DFT results

NiAg2Cu3 in C2/m, (100) surface, 4.0 Å film / PET-OMat-S (machine-learned potential) / E_surf 1.24 J/m²
Bi1 S1 Sb1 Te2, point defect P_Te (next to 2 Bi and 1 Sb) in a sheet, x_P = 25% / AM05 (remark: doubtful) / work function Φ 5.03 eV
trigonal Al3 Cu1 Ir1 Mo3 in P3m1, trigonal, neutral point defect Cu_Al (next to 3 Al, 3 Cu, 1 Ir and 4 Mo), 32-site supercell / GGA-PBEsol / density of states within about 0.4 eV of the Fermi energy 0.586 states/eV per atom
β-HgS in F-43m, (110) surface, 10.4 Å film / GGA-PBEsol / calculated Eg 0.47 eV [experimental value: HgS (F-43m): optical gap 0.54 eV (film, absorption edge from transmission and reflection)]
Cu2S in P43212, (001) surface, 7.8 Å film / r²SCAN / ionisation energy 4.69 eV
trigonal Hf4 S3 Se1 Te4 in P3m1, trigonal, 2D sheet, layer number N = 1 / MACE-MPA-0 (machine-learned potential) (remark: doubtful: it includes the strain energy of another functional's geometry) / formation energy -1.19 eV/atom
4H-Ge in P63/mmc, In substituting for Ge (site 2 of 2), 12.5% In / PBE0 (remark: doubtful) / net spin magnetisation per cell 0.000 μB / largest local magnetic moment (spin contribution) 0.000 μB
orthorhombic Co1 Fe1 (010) in Cmmm, orthorhombic, 8.0 Å thin film / GGA-PBEsol / net magnetization 2.23 μB/atom